Calculated properties

HSEsol run on anti-ReO3 Cu3N finished: calculated bandgap energy = 0.8 eV [experiment: band gap = 1.75 eV]
LDA run on L21 GaHfNi2 finished: total magnetic moment per atom = 0.0 μB/atom
RPBE run on Ba2SmInSe5 (Cmc21) finished: lattice constant a = 4.382 Å, b-axis length = 19.699 Å, c = 13.708 Å [experiment: a = 4.287, b = 18.805, c = 13.25 Å (153 K, diffraction, on the paper's own axes)]
optB88-vdW run on cubic perovskite F3KMn (No. 221) finished: C33 = 120 GPa, C44 = 24.6 GPa, C66 = 24.6 GPa [experiment: C44 = 27.27 GPa (perovskite, 293 K, sound velocity)]
PBE+D3 run on melilite-type Ca2MgO7Si2 finished: E_f = -3.0 eV per atom [experiment: formation enthalpy = -3866 kJ/mol (molten-borate solution calorimetry)]
r²SCAN+D4 run on cotunnite-type H2Sr finished: average volume per atom = 15 Å³ per atom [experiment: volume = 14.93 Å³/atom (293 K, diffraction)]
optB88-vdW run on TaCl4 (C2/m) finished: average volume per atom = 24 Å³ per atom [experiment: volume = 24.57 Å³/atom (diffraction)]
PBE0 run on Ba3P4S16Tb2 (No. 60), structure from r2SCAN relaxation (remark: 4f levels left out) finished: calculated bandgap energy = 4.1 eV